PBE gives HgZnTe2 [R3m] a volume per atom of 33.5 Å^3/atom.
r2SCAN predicts that ZrCd3 [Pm-3m] has a volume per atom of 21.0 Å^3/atom. Experimentally, ZrCd3 (P4/mmm) has a volume of 20.99 Å³/atom (diffraction).
PBE+D3(BJ) predicts that CrBr2 [P4_2/mnm] has a volume per atom of 25.2 Å^3/atom.
PBE predicts that HgMgSeTe [Pmm2] has a volume per atom of 32.0 Å^3/atom.